First-principles data

With DFT (PBEsol), we obtain for the (11-20) face of WSiC2 (space group P3m1, No. 156) (d_slab = 4.6 Å) a workfunction of 4.5 eV.
With r2SCAN meta-GGA, we obtain for the (100) face of Cu2Co (space group C2/m, No. 12) (d_slab = 6.1 Å) (remark: doubtful: the run may have ended in a false, metastable or unconverged electronic or spin state) a workfunction of 4.9 eV.
With AM05, we obtain for a Se dopant on a P site (site 3 of 3) in a sheet of SiP (1 out of 18) (remark: doubtful) a workfunction of 3.9 eV.
Calculations on Ge substituting for In (site 2 of 3) in a sheet of In5GaS6 (1 in 15) with PBE+D3 (remark: doubtful) yield a workfunction of 4.4 eV.
Measurements on NbSi2 (P6222) find a work function of 4.19 eV (298 K). With DFT (PBEsol), we obtain for the (0001) face of C40 NbSi2 (space group P6_222, No. 180) (d_slab = 8.8 Å) a workfunction of 4.1 eV.
Calculations on an O dopant on a N site (next to 2 B) in a sheet of AlBN2 (1 out of 16) with DFT (PBE) yield a workfunction of 2.3 eV.
With DFT (PBE), we obtain for the (101) face of InAl (space group P4/mmm, No. 123) (d_slab = 7.7 Å) a workfunction of 3.9 eV.
With DFT (PBE), we obtain for the (11-20) surface of Li2Ag (space group R3m) (5.9 Å film) a workfunction of 3.0 eV.
With PW91, we obtain for the (010) face of AgS (space group C2/c, No. 15) (d_slab = 8.5 Å) a workfunction of 5.2 eV.
Calculations on the (010) face of NbTiZrN3 (space group Imm2, No. 44) (d_slab = 4.4 Å) with DFT (PBE) yield a workfunction of 2.7 eV.
When VSe2 (P-3m1) is measured, the work function is 5 eV (film, 1 layer, 300 K, synchrotron photoemission). With vdW-DF, we obtain for a free-standing 2D crystal of VSe2 (space group P-3m1, No. 164) (1-layer) a workfunction of 5.3 eV.
With r2SCAN+D3(BJ)-ATM, we obtain for the (010) face of Al6MoTi (space group C2/m, No. 12) (d_slab = 5.7 Å) a workfunction of 4.4 eV.
With DFT (PBEsol), we obtain for the (110) face of Sn2Ir (space group Fm-3m, No. 225) (d_slab = 6.7 Å) a workfunction of 4.6 eV.
With vdW-DF-C09, we obtain for the (010) face of HgPd2Pt (space group C2/m, No. 12) (d_slab = 5.8 Å) a workfunction of 4.6 eV.
Calculations on the (010) face of Co5Ir (space group Cmmm, No. 65) (d_slab = 10.5 Å) with DFT (PBEsol) yield a workfunction of 4.7 eV.
With DFT (PBEsol), we obtain for the (11-20) face of ZnLi2Si3 (space group P3m1, No. 156) (d_slab = 8.1 Å) a workfunction of 4.1 eV.
With DFT (PBE), we obtain for the (10-10) face of InPd2La (space group P6_3/mmc, No. 194) (d_slab = 4.0 Å) a workfunction of 3.1 eV.
Calculations on the (100) face of Al4CuRu (space group I422, No. 97) (d_slab = 11.9 Å) with vdW-DF-C09 yield a workfunction of 4.1 eV.
When MoN (phase not stated) is measured, the work function is 5.33 eV (capacitor top electrode material). Calculations on the (110) face of MoN (space group I4/mmm, No. 139) (d_slab = 6.0 Å) with DFT (PBE) yield a workfunction of 3.7 eV.
With DFT (PBE), we obtain for a sheet of TaMoS2Se2 a workfunction of 5.7 eV.
With DFT (PBE), we obtain for the (11-20) face of Cs2GeCS (space group P-6m2, No. 187) (d_slab = 7.1 Å) (remark: doubtful: the cells may differ in a second way, such as a distortion that only some of them made, so their differences needn't come from the stated change) a workfunction of 3.6 eV.
With rev-vdW-DF2, we obtain for a (110)-oriented slab of Tc2NbTa (thickness ~9 Å, Hf replacing the outermost Ta atoms) a workfunction of 4.7 eV.
Calculations on the (110) face of NiPdPtCo (space group P4mm, No. 99) (d_slab = 5.6 Å) with DFT (PBEsol) yield a workfunction of 5.2 eV.
Calculations on the (100) surface of LiMgAs (space group P4/nmm) (11.8 Å film) with DFT (PBEsol) yield a workfunction of 3.7 eV.
With r2SCAN meta-GGA, we obtain for the (100) surface of SrCu2Sb2 (space group P4/nmm) (4.6 Å film) a workfunction of 4.0 eV.
Calculations on the (11-20) face of OsLiO3 (space group R-3c, No. 167) (d_slab = 7.6 Å) with DFT (PBEsol) yield a workfunction of 5.2 eV.
Calculations on a vanadium dopant on a Cr site in a sheet of GeCrTe3 (1 out of 6) with DFT (PBEsol) yield a workfunction of 5.0 eV.
With DFT-LDA, we obtain for the (010) face of TiZrSi2 (space group Pmc2_1, No. 26) (d_slab = 10.2 Å) a workfunction of 4.0 eV.
With PW91, we obtain for the (11-20) face of PdMnTe2 (space group P-3m1, No. 164) (d_slab = 6.2 Å) a workfunction of 4.7 eV.
Calculations on the (11-20) surface of AgCrSeTe (space group R3m) (3.8 Å film) with DFT (PBEsol) yield a workfunction of 4.6 eV.
With RPBE, we obtain for the (001) face of Pt2Nb (space group Immm, No. 71) (d_slab = 12.7 Å) a workfunction of 5.1 eV.
With vdW-DF-C09, we obtain for the (10-10) surface of L11 PtCu (space group R-3m) (5.5 Å film) a workfunction of 5.2 eV.